{"compound": "ordered Ga₀.₅Al₀.₅BN₂", "space_group": "No. 38", "system": "-0.75% biaxial strain parallel to (001)", "method": "DD-r²SCANH", "calculated band gap [eV]": 5.04}
{"compound": "NaBaLaBr₆ (sodium barium lanthanum bromide)", "space_group": "No. 143", "method": "HSE06 hybrid DFT", "calculated band gap [eV]": 5.15}
{"compound": "AgAlO₂ (silver aluminum oxide)", "space_group": "No. 194", "system": "+2% strain applied along the [0001] axis", "method": "HISS", "calculated band gap [eV]": 3.38, "measured": "unstrained AgAlO2 (Pna21): band gap 2.95 eV (powder)"}
{"compound": "InGa4P5", "space_group": "I-4", "method": "HSE06 hybrid DFT", "calculated band gap [eV]": 2.32}
{"compound": "RhAl", "space_group": "P4/mmm", "system": "on the lattice of AgAl", "method": "HSE06 hybrid DFT", "calculated band gap [eV]": 0.00}
{"compound": "KNa₂BiBr₆ (potassium sodium bismuth bromide)", "space_group": "No. 146", "system": "-0.8% biaxial strain parallel to (0001)", "method": "HISS", "calculated band gap [eV]": 4.92}
{"compound": "Ga₂Te₅ (digallium pentatelluride)", "space_group": "No. 87", "method": "HSE06 hybrid DFT", "calculated band gap [eV]": 1.63, "measured": "Ga2Te5 (I4/m): smallest direct gap 1.36 eV (film, optical absorption corrected for scattering)"}
{"compound": "Mg₂Y₆Ga₃Si (magnesium yttrium gallium silicide)", "space_group": "No. 107", "system": "-2.4% biaxial strain parallel to (001)", "method": "HSE06 hybrid DFT", "calculated band gap [eV]": 0.00}
{"compound": "Na₂LiSb (sodium lithium antimonide)", "space_group": "No. 194", "method": "HSE06 hybrid DFT", "calculated band gap [eV]": 1.31}
{"compound": "PdNiGe (palladium nickel germanide)", "space_group": "No. 129", "system": "+0.75% biaxial strain parallel to (110)", "method": "HSE06 hybrid DFT", "calculated band gap [eV]": 0.00}
{"compound": "LiNaMoSe₄ (lithium sodium molybdenum selenide)", "space_group": "No. 82", "method": "PBEsol0", "calculated band gap [eV]": 2.38}
{"compound": "ordered SrCdSi₀.₂₅Ge₀.₇₅", "space_group": "No. 107", "system": "with the lattice vectors of Ca₄Cd₄SiGe₃", "method": "r²SCAN+SOC", "calculated band gap [eV]": 0.00}